We ran r2SCAN+rVV10 on Hf$_{9}$Hg$_{2}$Os$_{7}$Sb$_{2}$ (P4mm, #99) and found that its ΔH$_{f}$ is -0.56 eV atom⁻¹.
When F$_{6}$HLu$_{2}$Na (Cm, #8) is calculated with r2SCAN meta-GGA, the net magnetization is 0.00 μB/atom.
When IrRuSn$_{2}$Zr$_{2}$ (P-4m2, #115) is calculated with r2SCAN meta-GGA, the ΔH$_{f}$ is -0.59 eV atom⁻¹.
When CrRh$_{6}$V (P-6m2, #187) is calculated with r2SCAN meta-GGA, the net magnetization is 0.00 μB/atom.
We ran r2SCAN meta-GGA on AlB$_{2}$Cr$_{3}$ (Pmm2, #25) and found that its net magnetization is 0.00 μB/atom.
We ran r2SCAN meta-GGA on CuFe$_{2}$Na$_{2}$O$_{6}$ (C2, #5) and found that its ρ is 4.35 g/cm3, its signed distance to the hull of all other phases (positive above) is 41 meV atom⁻¹ and its cohesive energy is 4.38 eV atom⁻¹.
We ran r2SCAN meta-GGA on In$_{7}$Ir$_{2}$Y (I4/mmm, #139) and found that its net magnetization is 0.00 μB/atom.
We ran DFT (PBE) on YPt2Si (Cmcm) and found that its net magnetization is 0.00 μB/atom.
When Hf$_{2}$Rh$_{2}$SiTe (P-4m2, #115) is calculated with HSE06 hybrid DFT, the calculated direct band gap is 1.33 eV.
We ran DFT (PBE) on Ir3LuCe2Sb3 (I-4m2) and found that its ρ is 10.74 g/cm3, its signed distance to the hull of all other phases (positive above) is 44 meV atom⁻¹, its cohesive energy is 5.58 eV atom⁻¹ and its N(E$_{F}$) is 0.94 per eV per atom.
We ran r2SCAN+D4 on UO$_{2}$(OH)$_{2}$·H$_{2}$O (Pnc2, #30) and found that its atomic volume is 11.4 Å3/atom.
In experiments on As2O3 (phase not stated), the formation enthalpy is -657 kJ/mol (298 K). When As2O3 (Pc) is calculated with r2SCAN+D4, the ΔH$_{f}$ is -0.98 eV atom⁻¹.
We ran r2SCAN meta-GGA on Ac$_{3}$Pt$_{4}$Si (P-6, #174) and found that its mismatch between the occupied parts of the Pt d band and the copper d band is 0.26 eV.
In experiments on Ir3V (Pm-3m), the volume is 13.85 Å³/atom (diffraction). When Ir$_{3}$V (I4/mmm, #139) is calculated with DFT (PBE), the atomic volume is 14.1 Å3/atom.
When Heusler Co$_{2}$SiV is calculated with r2SCAN meta-GGA, the net magnetization is 0.75 μB/atom.
We ran r2SCAN with spin-orbit coupling on Cs3Sn3Bi (R3c) and found that its E$_{g}$ (r2SCAN+SOC) is 1.11 eV.
We ran r2SCAN meta-GGA on Li$_{7}$Tl$_{3}$Zr$_{2}$ (I4/mmm, #139) and found that its ρ is 6.67 g/cm3, its signed distance to the hull of all other phases (positive above) is 121 meV atom⁻¹, its cohesive energy is 2.51 eV atom⁻¹ and its N(E$_{F}$) is 0.25 per eV per atom.
When AgSiY (P-62m, #189) is calculated with r2SCAN meta-GGA, the net magnetization is 0.00 μB/atom.
When As$_{4}$Fe$_{5}$ (P4mm, #99) is calculated with r2SCAN meta-GGA, the atomic volume is 16.4 Å3/atom.
We ran r2SCAN+U on CrO$_{7}$VY (P1, #1) and found that its atomic volume is 16.5 Å3/atom.
When WTe2 (Pnnm) is calculated with r2SCAN+rVV10, the atomic volume is 23.7 Å3/atom.
When Be$_{2}$H$_{7}$O$_{7}$P$_{3}$ (C2, #5) is calculated with DFT (PBE), the ρ is 1.26 g/cm3 and the cohesive energy is 4.30 eV atom⁻¹.
We ran DFT (PBE) on Ag$_{3}$Te$_{2}$Tl (P-6, #174) and found that its net magnetization is 0.00 μB/atom.
When CdNaRbSe$_{2}$ (Cccm, #66) is calculated with r2SCAN+rVV10, the ΔH$_{f}$ is -1.13 eV atom⁻¹.